First-principles data

Crystal	Symmetry	Case	Functional	Cell volume per atom [Å^3/atom]	observed
NbTe2I2	P-1	-	r2SCAN+rVV10	33.5	-
CrBr2	I41/a	-	r2SCAN+U+rVV10	26.9	-
L12 TiCo3	Pm-3m	no spin	r²SCAN	11.1	TiCo3 (Pm-3m): volume 11.38 Å³/atom (diffraction)
RbTbSe2	R-3m	-	PBE	31.4	volume 30.37 Å³/atom (153 K, diffraction)
BaLu2O4	P21/m	-	r²SCAN	17.3	-
Lu2NBr2	P-3m1	-	r2SCAN+rVV10	20.7	-
FeOCl·2H2O	P2/c	-	r2SCAN+rVV10	10.2	-
Lu3Y2P4	P-3m1	-	PBE	23.5	-